Task: estimate the DFT (PBE) result for manganese gallium nitride [Pm-3m].
Answer: volume 10.7 Å^3/atom
Measurements on Mn3GaN (Pm-3m) find a volume of 11.85 Å³/atom (diffraction).

Task: estimate the Tersoff (force field) result for GeSi3 [P2/m] ((100) biaxial strain, ε = -0.8%).
Answer: volume 20.4 Å^3/atom

Task: estimate the rSCAN result for PbSn4Te5 [I4/mmm].
Answer: volume 32.9 Å^3/atom

Q: What does PET-OMat-S (machine-learned potential) give for rhombohedral BiAlO3?
A: The volume is 11.4 Å^3/atom.